HSE predicts that Mo replacing Y (MoY) in rhombohedral Y3ScO6 in R-3 (substitution level 1/12) has a calculated max. energy gap near E_F of 3.411 eV, a calculated occupied-unoccupied gap of 3.411 eV and a total spin moment per cell of 3 μB.
HSE gives hexagonal TiCrAlC in P-6m2 a N(E) within ~0.4 eV of E_F of 0.454 states/eV per atom.
GGA-PBEsol gives the (110) surface of Mo3GeSi5 in Imm2 (12.2 Å film) a surface formation energy of 2.7 J m⁻².
r²SCAN gives Ge substituting for Si in La3FeAl3Si2 in P31m (1 in 6) a substitution energy of -0.4 eV.
r²SCAN+D3(BJ)-ATM predicts that the (0001) surface of Sc3Zr in P63/mmc (7.6 Å film) has a workfunction of 3.8 eV.
vdW-DF-C09 gives Zn replacing Co (ZnCo) (6-fold site) in hexagonal Co2Al5 in P6_3/mmc (substitution level 1/8) (remark: doubtful: it includes the strain energy of another functional's geometry) a substitution energy of 2.6 eV.
HSE predicts that a neutral Sc vacancy defect (VSc) (site 4 of 5) in tetragonal MgSc14Hf in P4/mmm (32-atom cell, chemical potentials of the pure elements) (remark: doubtful: it includes the strain energy of another functional's geometry) has an E_f of 1.9 eV.
HISS+SOC predicts that monoclinic Bi2In3SbTe9 in Cm has a calculated smallest direct gap of 0.750 eV.
r²SCAN gives orthorhombic Hf2Nb2CN2 in Imm2 an a-axis lattice constant of 4.445 Å, a unit-cell parameter b of 4.523 Å, a lattice constant c of 8.952 Å, a crystal density of 10.76 g/cm3, a nearest-neighbor distance averaged over all atoms of 2.188 Å and a min. internuclear distance of 2.124 Å.
SG4 predicts that Re substituting for Si in Zr2Si in I4/mcm (25% Re) has a N(E) within ~0.4 eV of E_F of 0.871 states/eV per atom.
HISS gives Se replacing Cu (SeCu) in spinel GeCu2O4 (substitution level 1/8) (remark: not the ground state) a calculated max. energy gap near E_F of 2.986 eV, a calculated occupied-unoccupied gap of 2.986 eV, a total spin moment per cell of 7 μB and a highest spin moment of any atom of 0.787 μB.
DFT-LDA gives Se replacing S (Se_{S}) (4-fold site) in monoclinic TiVS3 in P2_1/m (substitution level 1/18) (remark: doubtful: it includes the strain energy of another functional's geometry) a substitution energy of 0.9 eV.
GGA-PBEsol gives a neutral O vacancy defect (VO) (site 2 of 3) in double perovskite Sc2MnNiO6 (40 atoms/cell) (remark: not the ground state; doubtful: the moment doesn't fit the electron count, so bands are partly filled on this k-mesh) a total spin moment per cell of 19.45 μB and a highest spin moment of any atom of 2.888 μB.
HISS predicts that Gd replacing Y (GdY) in trigonal Y3Pt2Au3 in P31m (substitution level 1/9) has a N(E) within ~0.4 eV of E_F of 0.449 states/eV per atom, a spin polarization around the Fermi energy of 1.99 %, a total spin moment per cell of 7.316 μB and a highest spin moment of any atom of 7.093 μB.
PET-OMAD-S (machine-learned potential) predicts that P replacing Se (PSe) in hexagonal Zr5Sb3Se in P6_3/mcm (substitution level 1/4) has a substitution energy of -0.5 eV.
HSE predicts that a (110)-oriented slab of TiRuRhZn (approx. thickness 9 Å, Ir instead of the outermost Rh) has a workfunction of 4.7 eV.
rVV10 predicts that a neutral Se vacancy defect (VSe) (site 5 of 5) in trigonal Hf2TaSSe5 in P3m1 (36 atoms/cell) has a N(E) within ~0.4 eV of E_F of 0.413 states/eV per atom.
GGA-PBEsol gives Br replacing Cl (BrCl) in matlockite-type CaHCl (substitution level 1/16) a substitution energy of 0.5 eV.
vdW-DF-C09 gives monoclinic SrLaAgSe3 in C2/m a calculated max. energy gap near E_F of 0.876 eV and a calculated occupied-unoccupied gap of 0.876 eV.
HSE predicts that As replacing S (AsS) (site 2 of 3) in orthorhombic Sr2ZnS3 in Pnma (substitution level 1/24) has a calculated max. energy gap near E_F of 1.376 eV, a calculated occupied-unoccupied gap of 1.060 eV, a total spin moment per cell of 1 μB and a highest spin moment of any atom of 0.391 μB.
GGA-PBEsol predicts that Mn replacing Fe (MnFe) in hexagonal Ta3FeS6 in P6_322 (substitution level 1/4) has an a-axis lattice constant of 5.677 Å, a lattice constant c of 11.65 Å, an average nearest-neighbor distance at the 6-coordinate dopant site of 2.440 Å and an atomic volume change ΔΩ/Ω_0 of 2.439 %.
r²SCAN gives a neutral Y-on-Ca antisite in CaYSe2F in P4/nmm (30-atom cell) a mean radial displacement of the defect's first coordination shell (positive outward) of -0.078 Å and a largest displacement of a host atom of 0.123 Å.
GGA-PBEsol predicts that orthorhombic TaVSi in Pnma (remark: without LO-TO splitting) has a highest Γ-point phonon frequency of 474 1/cm.
PET-OMAD-S (machine-learned potential) gives orthorhombic CsPbI2Br in Cmc2_1 an atomic volume of 41 Å3/atom. As measured, CsPbI2Br (P21/m) has a volume of 48.16 Å³/atom (295 K, diffraction).
r²SCAN gives the orthorhombic Ru2Si(0 1 0) surface in Pnma (4.0 Å thick) a workfunction of 4.7 eV.
r²SCAN+D3(BJ)-ATM gives Lu replacing Ca (LuCa) in rhombohedral CaPtF6 in R-3 (substitution level 1/4) a substitution energy of -0.8 eV.
GGA-PBEsol predicts that the tetragonal Fe4Co3PtNi2(1 1 0) surface in P4mm (8.0 Å thick) has a surface formation energy of 2.4 J m⁻².
GGA-PBEsol predicts that tetragonal Fe4Co4Ni5 in I4/m has a bulk modulus K of 223 GPa.
r²SCAN predicts that the cubic Li2CdSb(1 1 0) surface in Fm-3m (4.7 Å thick) has a nearest-neighbor distance averaged over all atoms of 2.921 Å, a slab thickness between the outermost nuclei of 2.787 Å and a min. internuclear distance of 2.912 Å.
HSE predicts that a neutral Te vacancy defect (VTe) (site 1 of 2) in tetragonal Zn4SSeTe2 in I-4 (32-atom cell, chemical potentials of the pure elements) (remark: doubtful: it includes the strain energy of another functional's geometry) has an E_f of 3.2 eV.
r²SCAN+SOC predicts that BaPdSn in P213 (remark: doubtful: it includes the strain energy of another functional's geometry) has a formation enthalpy of -0.8 eV/atom.
WC predicts that the monoclinic Pd2Au3Sn2(0 0 1) surface in C2/m (7.7 Å thick) has a N(E) within ~0.2 eV of E_F of 0.421 states/eV per atom.